Crystal  Theory  κ_lat along the a axis at room temperature from the phonon Boltzmann equation in r2SCAN [W/m-K]  r2SCAN lattice thermal conductivity κ_L in the b direction at room temperature from the phonon Boltzmann equation [W/m-K]  κ_L along c at room temperature (r2SCAN-BTE) [W/m-K]  Cutoff MFP giving half of the total lattice thermal conductivity at room temperature by the BTE with the r2SCAN meta-GGA [nm]  Lattice contribution to the thermal conductivity at room temperature (directional average, single isotope per element, r2SCAN + BTE) [W/m-K]  Relative weight of four-phonon processes in the scattering of heat-conducting phonons at room temperature (r2SCAN Boltzmann transport) [%]  expt.
chalcopyrite CdP2Si  DFT (r2SCAN)  13.09  13.09  12.00  390.6  13.06  11.8  thermal conductivity = 13.6 W/(m K) (295 K), thermal conductivity = 13.6 W/(m K) (chalcopyrite, single crystal)